With r2SCAN meta-GGA, we obtain for rhombohedral FeCo$_{3}$Ni$_{3}$ in R3, #146 a shear modulus of 95 GPa and an E-modulus of 248 GPa.
With r²SCAN+rVV10, we obtain for I-Cu$_{2}$WSe$_{4}$ a shear modulus of 19 GPa and an E-modulus of 48 GPa.
With r2SCAN meta-GGA, we obtain for orthorhombic CoRu$_{3}$ in Cmmm, #65 a shear modulus of 177 GPa and an E-modulus of 437 GPa.
Calculations on Ti2C in R-3m with r2SCAN meta-GGA yield a shear modulus of 68 GPa and an E-modulus of 176 GPa.
Calculations on monoclinic Cu$_{5}$Zn$_{2}$Ge in Pm, #6 with r2SCAN meta-GGA yield a shear modulus of 50 GPa and an E-modulus of 134 GPa.
Calculations on cubic Co$_{3}$Ni in Pm-3m, #221 with r2SCAN meta-GGA yield a shear modulus of 87 GPa and an E-modulus of 230 GPa.
Calculations on orthorhombic Hf$_{2}$ZrO in Cmmm, #65 with r2SCAN meta-GGA yield a shear modulus of 90 GPa and an E-modulus of 225 GPa.
Calculations on rhombohedral Hf$_{6}$ON in R-3, #148 with r2SCAN meta-GGA yield a shear modulus of 89 GPa and an E-modulus of 225 GPa.
Calculations on full-Heusler Co$_{2}$MnAl with r2SCAN meta-GGA yield a shear modulus of 118 GPa and an E-modulus of 296 GPa.
Calculations on orthorhombic Nb$_{5}$Ge in Cmmm, #65 with r2SCAN meta-GGA yield a shear modulus of 49 GPa and an E-modulus of 135 GPa.
Calculations on GeNbTe6 in Pm with r²SCAN+rVV10 yield a shear modulus of 16 GPa and an E-modulus of 41 GPa.
With r²SCAN+rVV10, we obtain for monoclinic Ba$_{2}$Hg$_{3}$Sn in Cm, #8 a shear modulus of 20 GPa and an E-modulus of 50 GPa.
Calculations on orthorhombic CoPd$_{2}$Te$_{2}$ in Ibam, #72 with r2SCAN meta-GGA yield a shear modulus of 41 GPa and an E-modulus of 108 GPa.
With r2SCAN meta-GGA, we obtain for Th3B2C3 in P2/m a shear modulus of 82 GPa and an E-modulus of 201 GPa.
Calculations on La2PtCu3 in Fmmm with r2SCAN meta-GGA yield a shear modulus of 13 GPa and an E-modulus of 38 GPa.
With r2SCAN meta-GGA, we obtain for AgGaSnS4 in I-4 a shear modulus of 16 GPa and an E-modulus of 43 GPa.
With r2SCAN meta-GGA, we obtain for rhombohedral Sr$_{4}$CaO$_{5}$ in R-3m, #166 a shear modulus of 62 GPa and an E-modulus of 154 GPa.
With r2SCAN meta-GGA, we obtain for orthorhombic NbCoSi in Pnma, #62 a shear modulus of 141 GPa and an E-modulus of 353 GPa.
Calculations on monoclinic Ag$_{2}$HgSiTe$_{3}$Se in Cm, #8 with r²SCAN+rVV10 yield a shear modulus of 11 GPa and an E-modulus of 31 GPa.
With r²SCAN+U, we obtain for Fe2Al2Sb2O9 in Pbam a shear modulus of 63 GPa and an E-modulus of 157 GPa.
Calculations on tetragonal Y$_{5}$Co$_{2}$Au in I4/mcm, #140 with r2SCAN meta-GGA yield a shear modulus of 11 GPa and an E-modulus of 31 GPa.
Calculations on tetragonal Y$_{4}$Te$_{7}$ in P-42m, #111 with r²SCAN+rVV10 yield a shear modulus of 32 GPa and an E-modulus of 82 GPa.
With r²SCAN+U, we obtain for monoclinic AlCrW$_{2}$O$_{8}$ in Cm, #8 a shear modulus of 110 GPa and an E-modulus of 285 GPa.
With r²SCAN+rVV10, we obtain for monoclinic Ga$_{6}$SnTe$_{10}$ in C2, #5 a shear modulus of 16 GPa and an E-modulus of 39 GPa. In experiments on Ga6SnTe10 (P3121), the Young's modulus is 36.7 GPa (polycrystal, 97% dense, 298 K, ultrasonic).
With r2SCAN meta-GGA, we obtain for monoclinic AgP$_{2}$ in P2$_{1}$/c, #14 a shear modulus of 29 GPa and an E-modulus of 78 GPa.
Calculations on GdCo2B2 in I4/mmm with r2SCAN meta-GGA yield a shear modulus of 109 GPa and an E-modulus of 264 GPa.
Calculations on rhombohedral AuScS$_{2}$ in R-3m, #166 with r2SCAN meta-GGA yield a shear modulus of 19 GPa and an E-modulus of 51 GPa.
Calculations on triclinic Y$_{4}$Hf$_{3}$O$_{12}$ in P-1, #2 with r2SCAN meta-GGA yield a shear modulus of 85 GPa and an E-modulus of 220 GPa.
With r2SCAN meta-GGA, we obtain for cubic AgAuZn$_{2}$ in Fm-3m, #225 a shear modulus of 27 GPa and an E-modulus of 75 GPa.
Calculations on Rb3Li2Sn9 in Immm with r2SCAN meta-GGA yield a shear modulus of 15 GPa and an E-modulus of 38 GPa.
With r2SCAN meta-GGA, we obtain for hexagonal La$_{2}$Al$_{3}$Sn in P6/mmm, #191 a shear modulus of 49 GPa and an E-modulus of 118 GPa.
Calculations on monoclinic Cu$_{4}$FeGe$_{2}$S$_{7}$ in C2, #5 with r2SCAN meta-GGA yield a shear modulus of 36 GPa and an E-modulus of 94 GPa.